Calculated properties

Q: What does DFT-LDA give for nickel (Ni) (No. 225)?
A: The volume is 10.0 A^3/atom.
When Ni (Fm-3m) is measured, the volume is 10.94 Å³/atom (diffraction).

Q: What does DFT (PBEsol) give for ThSi (Pnma)?
A: The bulk modulus B0 is 102 GPa.

Task: estimate the DFT (r2SCAN) result for barium calcium titanium oxide (BaCaTi₂O₆) (No. 123) (with the lattice vectors of BaSrTi₂O₆).
Answer: me* 0.63 mₑ

Q: What does DFT (PBEsol) give for sodium nickel oxide (NaNiO₂) (No. 14) ((001)-plane biaxial strain: +3%)?
A: The largest local magnetic moment (spin contribution) is 0.702 Bohr magnetons, the strain-induced change in total energy is 10.04 meV/atom and the average in-plane stress (tensile positive) is 5.585 GPa.
Experimentally, unstrained NaNiO2 (monoclinic Jahn-Teller distorted layered structure, C2/m) has an ordered moment of 1 μB (powder, for Ni, neutron diffraction).

Q: What does PET-OMat-S+D3(BJ) (machine-learned potential) give for Si₃Ge₃N₈ (No. 146)?
A: The C44 is 107.2 GPa, the Poisson's ratio (Voigt–Reuss–Hill average) is 0.271, the estimated Vickers hardness (empirical correlation) is 18.33 GPa, the vL (polycrystal) is 9.075 km/s, the polycrystalline shear wave velocity is 5.089 km/s and the elastic-constant Debye temperature TD is 770.5 K.

Q: What does DFT-LDA give for the Fe-Pd-Pt compound Fe₂PdPt (No. 156)?
A: The calculated bandgap energy is 0.00 eV.

Q: What does DFT (PBE) give for Na2LiAg2F5 (Imm2) (at 3 GPa)?
A: The longest F bond length in the first coordination shell is 2.457 Å and the ΔV/V0 is -5.179 %.

Task: estimate the DFT (PBEsol) result for aluminum nitride (AlN) (No. 194) (under uniaxial strain of +1.5% in the [11-20] direction) (remark: without LO-TO splitting).
Answer: highest-frequency Γ mode without LO–TO splitting 782 1/cm
Measurements on AlN (F-43m) find a highest zone-centre phonon of 646 cm⁻¹ (film, infrared spectroscopic ellipsometry).